DFT-r2SCAN run on Cd2HgZnSe3S in Pmm2, +2.4% biaxial strain in the (001) plane, other dimensions held finished: lowest optical phonon at the zone centre (negative if imaginary) = 28.86 cm⁻¹
PBEsol+D3(BJ) run on Cs3H2F in Immm, -0.75% biaxial strain in the (001) plane finished: volume = 26.8 Å³/atom
SCAN run on orthorhombic WP, +1.5% biaxial strain in the (001) plane finished: density of states within about 0.2 eV of the Fermi level = 0.375 states/eV per atom
DFT-PBEsol run on CsSrF3 in R-3c finished: computed smallest direct gap = 6.448 eV
PET-OMAD-S (machine-learned potential) run on KInS in Pnma finished: bulk modulus = 30 GPa
DFT-r2SCAN run on PbMgBiH in P4/nmm, on the lattice of BaMgBiH finished: density of states within about 0.2 eV of the Fermi level = 0.096 states/eV per atom
r²SCAN+SOC run on HfW2AlN4 in P3m1, on the lattice of NbW2AlN4 finished: computed band gap = 0.00 eV
rigid-ion Morse (force field) run on Ca2GeO4 in Fddd (remark: without LO-TO splitting) finished: highest zone-center phonon = 911 cm-1
DFT-r2SCAN run on CdHgZn6Te8 in P3m1 finished: electron effective mass = 0.09 m_e
DFT-PBEsol run on Zn2GaPN4 in I-4, +3% biaxial strain in the (001) plane, other dimensions held finished: energy relative to the unstrained cell = 23.55 meV/atom, mean in-plane stress, positive in tension = 11.14 GPa
r²SCAN+SOC run on TiMo2Si2C5 in P3m1 finished: volume = 11.8 Å³/atom
DFT-r2SCAN run on InGa2B2N5 in R3m, at 1.5 GPa finished: volume = 9.9 Å³/atom
DFT (LDA) run on Au3NbTe4 in P-43m (remark: doubtful) finished: mean electronic relative permittivity = 10.94, long-wavelength refractive index (mean over directions) = 3.308
DFT-PBEsol run on Ba2MgSeO6 in Fm-3m finished: electron effective mass = 0.28 m_e
DFT-PBEsol run on Na3LuCl6 in R3 finished: elastic Debye temperature = 198.1 K
DFT-PBEsol run on GaAl2N2P in I-4m2 (remark: without LO-TO splitting) finished: highest zone-center phonon = 613 cm-1
PET-MAD-S 1.6 (machine-learned potential) run on KLaSnF6 in P3 finished: shear modulus (Hill average) = 21.35 GPa, Young's modulus (Hill average) = 56.37 GPa, elastic constant C11 = 72.42 GPa, elastic constant C12 = 39.84 GPa, elastic constant C13 = 35.98 GPa, elastic constant C33 = 107.5 GPa
rVV10 run on In2PbGeTe2 in Cm, +2% biaxial strain in the (001) plane (remark: without LO-TO splitting) finished: highest zone-center phonon = 199 cm-1
WC run on Ca2Si in Fm-3m finished: computed band gap = 0.80 eV [experiment: Ca2Si (Pnma): band gap 0.9 eV (298 K)]
DFT-HSE06 run on Be2PN3 in Cmc2_1, at 10 GPa finished: computed smallest direct gap = 6.436 eV
DFT-PBEsol run on TaNO in C2/m, -2.4% biaxial strain in the (100) plane finished: energy relative to the unstrained cell = 16.96 meV/atom, mean in-plane stress, positive in tension = -8.381 GPa
DFT-HSE06 run on LaSF in R-3m finished: computed band gap = 3.79 eV [experiment: LaSF (P4/nmm): band gap 2.71 eV (powder, diffuse reflectance)]
DFT-r2SCAN run on Ag2Al2SSe3 in C2 (remark: without LO-TO splitting) finished: highest zone-center phonon = 419 cm-1
DFT-r2SCAN run on HfSc2Mn3Ge3 in Amm2 finished: formation energy = -0.67 eV/atom
r²SCAN+rVV10 run on YSc2Pd3 in P4/mmm finished: formation energy = -0.91 eV/atom
DFT-PBEsol run on K4SiGeAs4 in I222 (remark: doubtful) finished: mean electronic relative permittivity = 6.932, long-wavelength refractive index (mean over directions) = 2.633
r²SCAN+D3(BJ) run on H4SnN2F2 in C2/m finished: lowest optical phonon at the zone centre (negative if imaginary) = 122.1 cm⁻¹
vdW-DF2 run on RhScAl2S6 in R-3 finished: electron effective mass = 1.27 m_e
DFT-PBEsol run on Ba2SrWO6 in Fm-3m finished: volume = 15.7 Å³/atom
DFT-HSE06 run on α-CdP2 finished: longest distance from P to its first shell of neighbours = 2.206 Å
DFT-r2SCAN run on RbMgZnBO3Br2 in R3 (remark: doubtful) finished: hole mass (harmonic mean over directions) = 2.224 m_e
DFT-r2SCAN run on MnHgCl2 in C2/m finished: hole mass (harmonic mean over directions) = 0.799 m_e, shear modulus (Hill average) = 6.71 GPa, Young's modulus (Hill average) = 17.22 GPa, largest spin moment on one atom = 4.556 μB, Poisson's ratio (Hill average) = 0.283, longitudinal speed of sound in a polycrystal = 2.107 km/s